At the vdW-DF3-opt2 level, zircon-type ScVO4 (I41/amd) shows a calculated direct band gap of 2.568 eV. Experimentally, it has an optical gap of 3.49 eV (77 K, lowest band of the luminescence excitation spectrum).
According to DD-RSH-CAM, cubic RuLaNaH₆ (F4̄3m) has a calculated direct band gap of 4.787 eV.
At the B3LYP level, tetragonal carbon tetraiodide (I4̄2m) (-0.8% axial strain in the [110] direction) shows a calculated direct band gap of 2.405 eV.
According to WC, hexagonal lead cyanamide (P6₃/mmc) (in the unit cell of SnCN₂) has a calculated direct band gap of 2.037 eV.
According to HSE06, Rb2TeCl4I2 (I4/m) has a calculated direct band gap of 2.952 eV and a directionally averaged hole effective mass (harmonic mean) of 1.750 mₑ.
According to r²SCAN+D3(BJ), carbon tetrafluoride phase II (2 GPa) has a calculated direct band gap of 10.94 eV.
At the PBEsol0 level, β-iron disilicide (-3% biaxial strain parallel to (100)) shows a calculated direct band gap of 2.373 eV, an energy difference ΔE with respect to the unstrained lattice of 38.78 meV atom⁻¹ and a half-trace of the in-plane stress tensor (compression negative) of -18.43 GPa. As measured, unstrained FeSi2 (β, Cmce) has a smallest direct gap of 0.89 eV (85 K, optical measurements).
At the r²SCAN+D3(BJ) level, monoclinic Sb₂Ga₂SSe₅ (Cm) (+1.5% axial strain in the [001] direction) shows a calculated direct band gap of 0.786 eV.
At the HISS level, triclinic C₁₀H₁₂N₄O₅S (P1) shows a calculated direct band gap of 4.778 eV.
According to evGW0@r²SCAN, Pb4CdS3Se2 (I4/mmm) (+2.4% uniaxial strain along [001]) has a calculated direct band gap of 1.179 eV.
At the HSE06 level, Mg3HgZnS5 (R3m) (+1.5% biaxial strain in the (11-20) plane, other dimensions held) shows a calculated direct band gap of 2.143 eV, an energy difference ΔE with respect to the unstrained lattice of 4.130 meV atom⁻¹ and a half-trace of the in-plane stress tensor (compression negative) of 2.024 GPa.
According to HSE06, monoclinic Ca₆LiNa₂N₃Se₃ (C2/m) (+3% equibiaxial strain in (100), other strain components zero) has a calculated direct band gap of 1.716 eV.